- ordered Sr0.5Ca1.5Cd2P3 (Cm): PET-OMAD-S (machine-learned potential) E_form -0.7 eV per atom
- Zr2TaGe2 (P4/mbm): r2SCAN+SOC (remark: doubtful: it includes the strain energy of another functional's geometry) E_form -0.8 eV per atom
- BaPdP (P-6m2), (11-20) surface, 4.2 Å film: r2SCAN meta-GGA nearest-neighbor distance averaged over all atoms 2.591 angstrom, film thickness t from the outermost nuclear positions 2.376 angstrom, shortest interatomic distance d_min 2.218 angstrom
- ZnAl5 (P2/m): r2SCAN meta-GGA cell parameter a 3.973 angstrom, b-axis lattice constant 4.022 angstrom, lattice parameter c 6.218 angstrom, crystal density 3.532 g cm⁻³, nearest-neighbor distance averaged over all atoms 2.788 angstrom, mean bond length at the Zn site for 12-fold coordination 2.808 angstrom
- ScIrGa2 (Cmcm), (110) surface, 3.8 Å film: r2SCAN meta-GGA vacuum work function 3.9 eV
- ordered Sc0.5In0.125Ga0.375N (P3m1), V(N)^{×} defect (site 7 of 8), 48-atom supercell: r2SCAN+rVV10 (remark: doubtful: the moment doesn't fit the electron count, so bands are partly filled on this k-mesh) cell spin magnetic moment 0.875 μB, highest spin magnetic moment among all atomic sites 0.061 μB
- Ti2InN (P63/mmc), As(In) defect, doped with 25% arsenic: PBEsol+DMFT maximum dynamically screened moment of a d shell in the paramagnetic state 0.146 μB, max. d-shell μ_inst 1.567 μB
- Hf2ZrNbN4 (P-6m2), Ti(Zr) defect, 1 out of 4: r2SCAN meta-GGA cell parameter a 3.089 angstrom, lattice parameter c 10.96 angstrom, avg. dopant–NN distance (6 neighbors) 2.221 angstrom, volumetric strain based on volume per atom -1.254 %
- Au3Cu2In (Cmmm): r2SCAN meta-GGA E_form -0.1 eV per atom
- ordered ReO3-type FeZrF6: DFT (PBEsol) electronic DOS in a window of about ±0.4 eV centered on the Fermi energy 0.502 states/eV per atom, spin polarization ratio near the Fermi energy -100 %, highest spin magnetic moment among all atomic sites 3.562 μB
- RhAuSn2 (P-3m1), (10-10) surface, 10.8 Å film: DFT (PBEsol) vacuum work function 4.4 eV
- Mg12PdIn3 (P4/mmm), Ca(Mg) defect (site 1 of 5), doped with 4.17% calcium: r2SCAN meta-GGA electronic DOS in a window of about ±0.4 eV centered on the Fermi energy 0.406 states/eV per atom
- Zn2OS (I-42d), (110) surface, 7.0 Å film: HSE06 hybrid DFT EA 3.7 eV
- Mo2PtC(10-10) slab (P-3m1), thickness t = 7.5 Å: r2SCAN meta-GGA nearest-neighbor distance averaged over all atoms 2.238 angstrom, film thickness t from the outermost nuclear positions 6.285 angstrom, shortest interatomic distance d_min 2.043 angstrom
- Cs2ZnSnTe2Se2 (C2): HSE06 hybrid DFT mean bond length at the Te site for 2-fold coordination 2.743 angstrom, mean bond length at the Se site for 2-fold coordination 2.559 angstrom
- Cu3Ge (I4/mmm), (100) surface, 7.3 Å film: HISS electronic DOS in a window of about ±0.2 eV centered on the Fermi energy 0.217 states/eV per atom
- Ni5Cu3In4 (P3m1): GAM electronic DOS in a window of about ±0.4 eV centered on the Fermi energy 0.560 states/eV per atom
- Sc5BiTe4 (C2/m), P substituting for Te (site 1 of 2), 1 in 12: r2SCAN+SOC electronic DOS in a window of about ±0.4 eV centered on the Fermi energy 0.607 states/eV per atom
- copper germanium sulphide (Cm): BEEF-vdW electronic DOS in a window of about ±0.4 eV centered on the Fermi energy 0.131 states/eV per atom
- dimagnesium tricarbide(100) slab (C2/m), thickness t = 4.7 Å: N12-SX VBM depth below vacuum 4.5 eV
- YPd2Zn4 (P42/mnm), neutral Zn vacancy, 28-atom cell, from the pure elements: DFT (PBEsol) ΔEf 1.3 eV
- Ir5Rh4(100) slab (I4/mmm), thickness t = 16.1 Å: r2SCAN meta-GGA vacuum work function 4.7 eV
- ordered Zr0.5Ti0.5Zn2 (F-43m), Ni(Zn) defect, 1 out of 16: HSE06 hybrid DFT electronic DOS in a window of about ±0.4 eV centered on the Fermi energy 0.348 states/eV per atom, spin polarization ratio near the Fermi energy -2.86 %, highest spin magnetic moment among all atomic sites 1.666 μB
- FeAl6 (Cmcm), Na(Al) defect (site 2 of 3), 1 out of 24: DFT (PBEsol) substitutional energy 1.4 eV
- MnFe4 (I4/mmm): r2SCAN-L electronic DOS in a window of about ±0.2 eV centered on the Fermi energy 0.760 states/eV per atom, spin polarization ratio near the Fermi energy 38.45 %, highest spin magnetic moment among all atomic sites 2.440 μB
- KNaTeBr6 (P312), Br(i)^{×} defect, 27-atom supercell: HSE06+SOC (remark: doubtful) calculated widest DOS gap near the Fermi level EF 1.900 eV
- ordered Sr0.5Ca0.5I2 (P2/m), Br(I) defect (next to 1 Ca and 2 Sr), 1 out of 16: vdW-DF3-opt1 substitutional energy -0.5 eV
- B1 sodium hydride, V(Na)^{×} defect, 54-atom supercell: DFT-LDA cell spin magnetic moment 0.998 μB, highest spin magnetic moment among all atomic sites 0.027 μB
- Ag2In2STe2Se (C2): HSE06 hybrid DFT volume 30 Å^3/atom
- calcium silicon nitride (I-42d): PET-OMat-S (machine-learned potential) volume 12 Å^3/atom; vs experiment: CaSiN2 (Pbca): volume = 12.11 Å³/atom (150 K, diffraction)
- NiCu2Zn3 (P-3m1), (10-10) surface, 10.6 Å film: PET-OMat-S (machine-learned potential) surface energy γ 1.4 J m-2
- MoRu (C2), (100) surface, 7.0 Å film: r2SCAN meta-GGA surface energy γ 2.8 J m-2